Computed values

formula, symmetry, system, theory, remark, mean atomic volume [A^3/atom], measured
CrMnAsP, Pm, 1 + 1 superlattice, HSE, doubtful: it relaxed to a cell whose proportions differ from the given one's by over 8%, 16.7, -
AlB2-type magnesium diboride, -, -, GGA-PBEsol, -, 9.5, volume = 9.68 Å³/atom (diffraction)
Ti₂Ta₂NbWCo₂, P4̄m2, "(2,2) superlattice", r²SCAN, -, 15.1, -
Co8FeAg, P2/c, 2 + 2 superlattice, MACE-MPA-0 (machine-learned potential), -, 11.8, -
cesium scandium cadmium sulfide CsScCdS₃, Cmcm, -, PET-OMat-S (machine-learned potential), -, 27.6, -
InAl₂NAsP, Pm, "(1,1) superlattice", PET-MAD-S 1.6 (machine-learned potential), -, 19.3, -
Y₂Hf₄C₃N₃, P2/c, "(2,2) superlattice", PET-OMat-S (machine-learned potential), -, 13.1, -
CrFePt₂ intermetallic, Pmm2, -, r²SCAN, not the ground state, 14.6, -